Computed values

According to DFT-r2SCAN, SrCrO4 (strontium chromate) (I41/a) has a calculated max. energy gap near EF of 2.717 eV and a calculated E_LUMO − E_HOMO of 2.717 eV. In experiments on SrCrO4 (P21/c), the band gap is 2.44 eV (powder, UV-visible diffuse reflectance).

At the DSH level, a neutral Te vacancy (site 4 of 4) in Mg2Zn5Te7 (Imm2) (28-atom cell) shows a calculated max. energy gap near EF of 2.415 eV and a calculated E_LUMO − E_HOMO of 2.415 eV.